Simulation summary

O6SW in R-3 was studied in PBE, where its atomic volume equals 10 Å3/atom. Within LDA, CdMnSSe in R3m (remark: not the ground state) is found to have a maximum spin magnetic moment on a single atom of 4.624 μ_B. Within PBE, the (100) surface of CoAgIr intermetallic in Imm2 (4.0 Å thick) is found to have a magnetic moment of 0.9 Bohr magnetons per atom. The (110) surface of B2 CoTi (4.2 Å thick) was studied in PBE, where its electron work function equals 4.1 eV. Co3Cu3Sn2 in Pmm2 was studied in PBEsol, where its magnetic moment equals 0.3 Bohr magnetons per atom. Within r²SCAN+D3(BJ), ordered HfTa0.5Nb0.5Te4 in C2/m is found to have an electronic DOS in a window of about ±0.4 eV centered on the Fermi energy of 0.494 states/eV per atom and an energy relative to the composition-weighted average of HfTaTe4 and HfNbTe4 in their P2/m forms of -0.760 meV per atom. A film with its surfaces parallel to the (10-10) planes of indium nitride (InN) (thickness ~12 Å, Ga replacing the outermost In atoms) was studied in LDA, where its VBM depth below vacuum equals 5.8 eV. Within PBE, magnesium tin sulfide (MgSnS2) in P4/mmm is found to have an electronic DOS in a window of about ±0.2 eV centered on the Fermi energy of 0.056 states/eV per atom. Within AM05, AlBiLaO6Sc in R3 is found to have an atomic volume of 13 Å3/atom. Within PBEsol, the neutral Pd self-interstitial in MnP-type PdSi in Pnma (32-atom host supercell) is found to have an electronic DOS in a window of about ±0.4 eV centered on the Fermi energy of 0.270 states/eV per atom. The (11-20) surface of 2H-Si (slab thickness 7.6 Å, H-passivated) was studied in PBE, where its theoretical band-gap energy equals 1.7 eV. Measurements on bulk Si (4-layer polytype, P63/mmc) find a band gap of 1.2 eV (optical transmission). Within SevenNet-l3i5 (machine-learned potential), GaAlNP in P3m1 is found to have a lowest optical phonon frequency at Γ (imaginary shown as negative) of 108.8 cm⁻¹. B substituting for N (site 1 of 3) in Hf3TiCN3 in R3m (16.7% B) was studied in rev-vdW-DF2, where its electronic DOS in a window of about ±0.4 eV centered on the Fermi energy equals 0.309 states/eV per atom. cubic H2Lu was studied in r²SCAN+D3(BJ), where its electronic DOS in a window of about ±0.4 eV centered on the Fermi energy equals 0.180 states/eV per atom. The (100) surface of ordered Ta0.25Nb0.75S2 in Cmmm (12.7 Å thick) was studied in r2SCAN, where its theoretical band-gap energy equals 0.0 eV. Within PBEsol, AsGa2InSb2 in P3m1 is found to have a unit cell dimension a of 4.315 Å, a c-axis lattice parameter of 10.63 Å, a ρ of 5.548 g/cm^3, a mean nearest-neighbour (NN) spacing of 2.617 Å and a shortest interatomic distance of 2.585 Å.